Calculated properties

Calculations on Ta<sub>3</sub>Nb<sub>3</sub>Te<sub>8</sub> (No. 174) with optB88-vdW yield a density of 8.28 g/cm³, an energy relative to competing phases of 28 meV per atom and a DOS at E<sub>F</sub> of 0.50 per eV per atom.

Calculations on Na<sub>2</sub>BiSbSe<sub>4</sub> (No. 14) with r2SCAN yield a mean atomic volume of 27 A^3/atom.

With r2SCAN, we obtain for SrZrN<sub>2</sub> (10-14) (No. 166) a γ<sub>surf</sub> of 0.8 J/m2.

With Boltzmann transport in two models of scattering (r²SCAN's bands fitted to HSE06's, with spin-orbit coupling), we obtain for Na2ZnPbSn4 (P1) (temperature: 600, bands: hse06, doping: 19) a two-signed Seebeck coefficient at 600 K of 13 uV/K.

With HSE06, we obtain for InZrSe<sub>3</sub> (No. 164) a calculated electronic band gap of 1.0 eV.

With r2SCAN, we obtain for InCr2Te4 (Fd-3m) a bulk modulus B<sub>0</sub> of 50 GPa.

With HSE06, we obtain for Ag2AuIrS4 (Pbam) a calculated E<sub>g</sub>^dir of 1.66 eV and a density of 7.63 g/cm³.

With r²SCAN+rVV10, we obtain for Ge<sub>3</sub>OF<sub>4</sub> (No. 198) a formation energy from the elements of -1.9 eV/atom.

Calculations on Li<sub>4</sub>RhH<sub>4</sub> (No. 87) with r2SCAN yield an elastic shear modulus of 29 GPa and a Young modulus of 71 GPa.

Calculations on NaLuO<sub>2</sub> (No. 166) with r2SCAN yield a mean atomic volume of 13 A^3/atom.

Calculations on Mg<sub>2</sub>ZrIr (No. 225) with r2SCAN yield a magnetic moment of 0.0 μB per atom.

Calculations on AgCu<sub>3</sub>O<sub>2</sub> (No. 72) with r²SCAN+U yield an elastic shear modulus of 5 GPa and a Young modulus of 13 GPa.

Calculations on Pd5CuZn3 (I4mm) with PBEsol yield an e-ph-limited resistivity at 300 K, minimised over current direction of 3.62 micro-ohm cm, a ratio of the largest to the smallest principal resistivity of 1.18, a phonon-limited electrical resistivity at 77 K from the Ziman formula of 0.67 micro-ohm cm, a temperature coefficient of the phonon-limited resistivity at 300 K of 0.355 % per K, a Drude transport lifetime τ<sub>tr</sub> at T = 300 K of 37.3 fs and an unscreened plasma energy ħω_p calculated with the PBEsol functional of 5.87 eV.

With HSE06, we obtain for TlInF6 (Pmn21) a m*<sub>DOS</sub>,e (HSE06) of 0.39 m_e, an electron Fermi-surface complexity factor calculated with the HSE06 hybrid functional of 1, a HSE06 conduction-band effective mass in the light-mass direction of 0.39 m_e, a m<sub>e</sub>* (HSE06, heaviest direction) of 0.40 m_e, a min[E<sub>CB2</sub>(k) − E<sub>CB1</sub>(k)] for k near the CBM (HSE06) of 2.65 eV and an assured electron complexity factor (HSE06) of 1.

With HSE06, we obtain for Ti<sub>2</sub>Ta<sub>2</sub>O<sub>9</sub> (No. 141) a calculated E<sub>g</sub>^dir of 3.76 eV.

With r2SCAN, we obtain for antiperovskite Mn3HgN (Pm-3m) an elastic shear modulus of 62 GPa and a Young modulus of 156 GPa.

With PBEsol, we obtain for Ca<sub>4</sub>RuSi (No. 129) a mean atomic volume of 30 A^3/atom.

Calculations on KMg2BiSe (P2/m) with r²SCAN+rVV10 yield a formation energy from the elements of -0.9 eV/atom.

With PBEsol, we obtain for TiPd<sub>5</sub>Hg<sub>2</sub> (No. 123) a magnetic moment of 0.0 μB per atom.

Calculations on half-Heusler LaPdBi (temperature: 300, bands: hse06, carriers: holes, doping: 19) with perturbation theory (r²SCAN) yield an AMSET input high-frequency relative permittivity of 19.3.

With HSE06, we obtain for GdYCu<sub>2</sub>O<sub>4</sub> (No. 164) a calculated E<sub>g</sub>^dir of 4.03 eV and a calculated energy gap including spin-orbit interaction of 3.89 eV.

With r²SCAN+rVV10, we obtain for Zn<sub>3</sub>In<sub>8</sub>Sn<sub>3</sub>N<sub>14</sub> (No. 4) a calculated electronic band gap of 0.2 eV.

With the Bethe-Salpeter equation (on r²SCAN's bands), we obtain for (BF3)(SOClF)(CF4)2 (P1) (gap: G0W0) a lowest singlet exciton binding energy from the Bethe–Salpeter equation of 3.938 eV, an E(first bright exciton) − E(S<sub>1</sub>) of 0.000 meV, an energy difference ΔE between the first non-dark singlet state and the lowest singlet state of 0.000 meV, a total oscillator strength density of the lowest-lying bright exciton of 0.34 per nm³, a polarization-maximized oscillator strength of the lowest bright excitonic transition of 1.0 per nm³ and an exciton singlet–triplet splitting of 1516.0 meV.

With r²SCAN+rVV10, we obtain for thionyl difluoride (10-2) (No. 14) a γ<sub>surf</sub> of 0.1 J/m2.

Calculations on rutile-type ZrO2 (P42/mnm) with HSE06 yield a calculated E<sub>g</sub>^dir of 5.23 eV. In experiments on ZrO2 (monoclinic, P21/c), the smallest direct gap is 5.3 eV (electron energy loss spectroscopy).

With r2SCAN, we obtain for Li<sub>3</sub>Sr<sub>2</sub>InO<sub>4</sub> (No. 160) a magnetic moment of 0.0 μB per atom.

With HSE06, we obtain for LiAlSi<sub>7</sub>As<sub>2</sub> (No. 164) a calculated electronic band gap of 0.0 eV.

With r²SCAN+rVV10, we obtain for Ba<sub>3</sub>BiO (No. 221) a magnetic moment of 0.0 μB per atom.

Calculations on PtGeSe (No. 29) with r²SCAN+rVV10 yield an elastic shear modulus of 79 GPa and a Young modulus of 200 GPa.

With r2SCAN, we obtain for the (1-11) surface of Mg4Zr13O30 (P-1) a γ<sub>surf</sub> of 1.1 J/m2.

With r2SCAN, we obtain for Sc<sub>5</sub>NbN<sub>6</sub> (No. 12) an optical transmission window width above the lowest-energy plasmon of 0.00 eV, a hyperbolic bandwidth of 0.00 eV, a CIELAB chroma C*<sub>ab</sub> of 17, a lightness L* of 43, a red–green coordinate a* of -4 and a CIELAB b* of -17.

With PBEsol, we obtain for Bi4Ti3O12 (I-43d) a bulk modulus B<sub>0</sub> of 44 GPa.